DFT results

tetragonal Cr3O4 [I41/amd], double counting: following, bands: r2scan, kelvin: 600 | r2SCAN+DMFT at 600 K, paramagnetic | DMFT band gap in the paramagnetic phase 2.2 eV | largest screened local moment along one axis from paramagnetic DMFT 3.85 Bohr magnetons | largest instantaneous local magnetic moment along one axis from DMFT 3.91 Bohr magnetons
PNF2 [Cmc21], (110) surface | r2SCAN+rVV10 | E_surf 0.1 J/m2
monoclinic In2WO5 [P21/c] | r2SCAN meta-GGA | density ρ 7.34 g/cm³ | cohesive energy 5.29 eV atom⁻¹
triclinic Ni3NbO6 [P-1] | r2SCAN+U | magnetic moment 0.0 μB/atom
monoclinic SrTi3Ag5 [P21/m] | r2SCAN meta-GGA | largest site-resolved magnetic moment 0.93 Bohr magnetons | saturation magnetization 0.00 T | spin polarization ratio at the Fermi energy (absolute value) 0.00 % | ferromagnetic stabilization energy relative to the lowest competing magnetic order -19 meV per magnetic atom
tetragonal Al2VO4 [P4122] | r2SCAN+U | largest site-resolved magnetic moment 2.13 Bohr magnetons | saturation magnetization 0.00 T | ferromagnetic stabilization energy relative to the lowest competing magnetic order -237 meV per magnetic atom
monoclinic In5As3N2 [P21], no spin | r2SCAN+rVV10 | E_form -0.2 eV atom⁻¹
trigonal Ta3VMn8 [P3m1] | r2SCAN meta-GGA (remark: the magnetic order is undecided) | magnetic moment 0.0 μB/atom
triclinic In2HfO5 [P-1] | r2SCAN meta-GGA | average volume per atom 12 Å3/atom
tetragonal ScCoPd2 [P4/mmm] | DFT (PBEsol) | largest site-resolved magnetic moment 1.53 Bohr magnetons | saturation magnetization 0.31 T | spin polarization ratio at the Fermi energy (absolute value) 81 % | ferromagnetic stabilization energy relative to the lowest competing magnetic order 62 meV per magnetic atom
BiGaTiS5 [P3] | r2SCAN+rVV10 | average volume per atom 22 Å3/atom
(0001) trigonal FeSc2AlO6 surface [P31m] | r2SCAN+U (remark: may be polar) | E_surf 1.5 J/m2
SrSiO3 [P4/mnc], no spin | r2SCAN meta-GGA | average volume per atom 16 Å3/atom; vs observed: SrSiO3 (C2/c): volume = 14.87 Å³/atom (293 K, diffraction)
orthorhombic LaInSe3 [Pnma] | r2SCAN+rVV10 | density ρ 5.80 g/cm³ | signed distance to the hull of all other phases (positive above) 85 meV atom⁻¹ | cohesive energy 4.44 eV atom⁻¹; vs observed: LaInSe3 (hexagonal): density = 5.78 g/cm³ (directly measured density, not X-ray)
triclinic Ir5Bi [P-1] | r2SCAN meta-GGA | density ρ 18.45 g/cm³ | signed distance to the hull of all other phases (positive above) 56 meV atom⁻¹ | cohesive energy 6.28 eV atom⁻¹ | N(EF) 0.82 per eV per atom
orthorhombic Na2BaBeI6 [Cmc21] | HSE06 hybrid DFT | calculated energy gap 4.4 eV